Simulation summary

Within HSE06@PBE, rocksalt zinc oxide (#225) (P = 12 GPa) is found to have a theoretical lowest direct bandgap of 4.361 eV. Experiment gives ZnO (wurtzite, P63mc) at ambient pressure a band gap of 3.37 eV (bulk).
Within HSE06@PBE, wurtzite boron nitride (P = 5 GPa) is found to have a theoretical lowest direct bandgap of 10.06 eV. Experiment gives BN (hexagonal (layered), P63/mmc) a smallest direct gap of 6.42 eV (film, 300 K, photocurrent excitation spectroscopy).
rock-salt LiCl (Fm-3m) (+3.6% biaxial strain in the (001) plane) was studied in GW (G0W0 from LDA), where its theoretical lowest direct bandgap equals 8.851 eV. Experimentally, unstrained LiCl (Fm-3m) has a band gap of 9.4 eV.
Within vdW-DF, zinc silicon nitride (#160) ((0001) biaxial strain, ε = -0.75%) is found to have a theoretical lowest direct bandgap of 0.728 eV.
alpha-rhombohedral boron ((0001) biaxial strain, ε = -2%) was studied in r2SCAN0, where its theoretical lowest direct bandgap equals 2.647 eV. In the lab, B (amorphous) shows a smallest direct gap of 2.08 eV (298 K, onset of direct absorption, tentative assignment, 0.37 um film, optical absorption).
zinc-blende InP (F-43m) (-2% biaxial strain in the (110) plane) was studied in PBE0@PBE, where its theoretical lowest direct bandgap equals 2.011 eV. In the lab, unstrained InP (sphalerite, F-43m) shows a band gap of 1.35 eV (at Γ).
aluminum nitride ((0001) biaxial strain, ε = -2%) was studied in GGA-PBEsol, where its theoretical lowest direct bandgap equals 4.449 eV. In the lab, unstrained AlN (wurtzite, P63mc) shows a band gap of 6.02 eV (298 K).
Within HSE06@PBE, OsAl2 (I4/mmm) (+0.5% biaxial strain in the (110) plane) is found to have a theoretical lowest direct bandgap of 1.996 eV.
rocksalt strontium sulfide (#225) (+1% strain along [001], no Poisson relaxation) was studied in GW (G0W0 from PBE), where its theoretical lowest direct bandgap equals 4.415 eV. When unstrained SrS (NaCl structure, Fm-3m) is measured, the smallest direct gap is 4.83 eV (2 K, at X).
Within GW (G0W0 from PBE), indium gallium nitride (InGaN₂) (#115) (uniaxial strain ∥ [001]: +2.4%) is found to have a theoretical lowest direct bandgap of 0.828 eV. As measured, In0.5Ga0.5N (alloy, wurtzite, P63mc) has a band gap of 1.75 eV (film, 295 K, optical absorption).
Within DFT-LDA, Sc2InN3 (Immm) is found to have a theoretical lowest direct bandgap of 1.560 eV.
Within GGA-PBEsol, cesium tellurium iodide (#225) (P = 0.5 GPa) is found to have a theoretical lowest direct bandgap of 1.449 eV.
Within HSE06@PBE, sodium hexafluoroantimonate (#225) (+3% strain along [111], no Poisson relaxation) is found to have a theoretical lowest direct bandgap of 7.658 eV.
Within HSE06@PBE, indium gallium phosphide (InGa₂P₃) (#119) is found to have a theoretical lowest direct bandgap of 2.020 eV.
Within GW (G0W0 from PBE), thallium vanadium selenide (Tl₃VSe₄) (#217) is found to have a theoretical lowest direct bandgap of 2.732 eV.
Within GW (G0W0 from PBEsol), potassium yttrium sulfide (KYS₂) (#166) (P = 6 GPa) is found to have a theoretical lowest direct bandgap of 4.119 eV.